As4Ga4InP [R3m], (0001) plane strained biaxially by -0.75% by GFN1-xTB (tight binding) -> V/N 23.7 Å³/atom
tellurium disulfide [C2], (100) plane strained biaxially by +3.6% by vdW-DF-cx (remark: doubtful: it relaxed to a cell whose proportions differ from the given one's by over 8%) -> V/N 24.8 Å³/atom
CGe2Sn [R3m] by HSE06 hybrid DFT -> V/N 19.3 Å³/atom
SnTi2 [P63/mmc], P = 4 GPa by PET-MAD-S 1.6 (machine-learned potential) -> V/N 17.6 Å³/atom [observed: SnTi2 (P63/mmc) at ambient pressure: volume = 17.81 Å³/atom (diffraction)]
Mo4N3 [I4/mmm] by GAM -> V/N 11.1 Å³/atom
kesterite-type Ag2GeS4Zn by GGA-PBEsol -> V/N 20.9 Å³/atom
Hg4Se3Te [Cm] by r2SCAN meta-GGA -> V/N 31.0 Å³/atom
GeSi [C2/c] by DFT-LDA -> V/N 20.9 Å³/atom
hexagonal magnesium diboride by r2SCAN meta-GGA -> V/N 9.5 Å³/atom [observed: volume = 9.68 Å³/atom (diffraction)]
Pt2S2Se4Ti [P3m1], P = 4 GPa by optB88-vdW -> V/N 19.8 Å³/atom
Mo2PSn [Pmn21] by r²SCAN+SOC -> V/N 16.9 Å³/atom
Au3Cs3P2 [R-3m] by PBEsol+D3 -> V/N 29.4 Å³/atom
NiPd2Si6 [P-3m1] by rSCAN -> V/N 15.0 Å³/atom
Ca3SSe2 [P-3m1], P = 0.5 GPa by GGA-PBEsol -> V/N 24.1 Å³/atom
dipotassium oxide [Pnma] by GGA-PBEsol -> V/N 19.7 Å³/atom [observed: K2O (Fm-3m): volume = 22.22 Å³/atom (diffraction)]
Cl6LiNaSn2 [R3] by r2SCAN meta-GGA -> V/N 28.0 Å³/atom